Within r²SCAN, CaAgTiNbO6 (R3, #146) is found to have a volume of 12 Å³/atom.
Bi3Sb6Te (R3m, #160) was studied in r2SCAN+rVV10, where its volume equals 32 Å³/atom.
Within r²SCAN, NiMn3N4 (I4/mmm, #139) is found to have a volume of 9 Å³/atom.
Within r²SCAN, Ta9Ir8AuIn2Sn7 (I-4m2) is found to have a volume of 20 Å³/atom.
Th3P4-type Ti3N4 (I-43d) was studied in HSE06, where its volume equals 9 Å³/atom.
Within r²SCAN, Mn2WSi (Fm-3m, #225) is found to have a volume of 12 Å³/atom.
Within r²SCAN, NiCuAl3Ge (R3m, #160) is found to have a volume of 15 Å³/atom.
Within r²SCAN, Ta2W3Si10 (C2/m) is found to have a volume of 14 Å³/atom.
In7HfO12 (R-3, #148) was studied in r²SCAN, where its volume equals 13 Å³/atom.
BaSn2F6·H2O (P-1, #2) was studied in r2SCAN+rVV10, where its volume equals 15 Å³/atom.
CuAuSiTe3 (Cc, #9) was studied in r²SCAN, where its volume equals 28 Å³/atom.
Within r²SCAN, MnFeP4 (P2/m, #10) is found to have a volume of 13 Å³/atom.
SrDyAlO4 (I4mm) was studied in r²SCAN, where its volume equals 12 Å³/atom.
IrAsS3 (Pnma) was studied in HSE06+D3, where its volume equals 17 Å³/atom.
Cs3NiO3 (P21/c, #14) was studied in r2SCAN+U, where its volume equals 23 Å³/atom.
In experiments on NaSbS2 (P-1), the volume is 23.95 Å³/atom (diffraction). NaSbS2 (sodium antimony disulfide) (R-3m, #166) was studied in r²SCAN, where its volume equals 23 Å³/atom.
ScZr7Ru (P1, #1) (no spin) was studied in r²SCAN, where its volume equals 22 Å³/atom.
La2ZnSnO6 (P21/c, #14) was studied in HSE06, where its volume equals 13 Å³/atom.
LiAlAs2 (P-421m, #113) was studied in r2SCANh, where its volume equals 23 Å³/atom.
Within r²SCAN, CaNi2Cu2Si (Cmmm) is found to have a volume of 14 Å³/atom.
NaLi3Ag2Sb2 (P-4m2, #115) was studied in r²SCAN, where its volume equals 19 Å³/atom.
RuVO4 (Pc, #7) was studied in r²SCAN, where its volume equals 10 Å³/atom.
Measurements on Dy2O3 (Ia-3) find a volume of 15.01 Å³/atom (diffraction). monoclinic Dy2O3 (C2/m) was studied in r2SCAN+rVV10, where its volume equals 14 Å³/atom.
Within r²SCAN, MgHf2S4 (Fd-3m) is found to have a volume of 21 Å³/atom.